Simulation summary

In the lab, SnTe (Fm-3m) shows a volume of 31.45 Å³/atom (diffraction). With PET-MAD-S 1.6 (machine-learned potential), we obtain for rock-salt SnTe (space group Fm-3m) a volume of 32.6 Å³/atom.
Calculations on tetragonal W5NbAl2 (space group P-4m2, tetragonal) with GGA-PBEsol yield a volume of 15.4 Å³/atom.
With GAM, we obtain for tetragonal KNa2CuO2 (space group I4/mmm, tetragonal) a volume of 17.5 Å³/atom.
Calculations on monoclinic Sc2Hf2O7 (space group C2/m, monoclinic) with r2SCAN meta-GGA yield a volume of 14.5 Å³/atom.
With GGA-PBEsol, we obtain for rhombohedral Pb4HgSTe4 (space group R3m, rhombohedral) a volume of 30.4 Å³/atom.
With HSE06 hybrid DFT, we obtain for tetragonal YZrCu (space group P4/nmm, tetragonal) a volume of 22.9 Å³/atom.
With r2SCAN+D3(BJ)-ATM, we obtain for IrPTe (space group P213) a volume of 18.4 Å³/atom.
With PET-OMAD-S (machine-learned potential), we obtain for orthorhombic Sc3TaN4 (space group Cmmm, orthorhombic) a volume of 10.8 Å³/atom.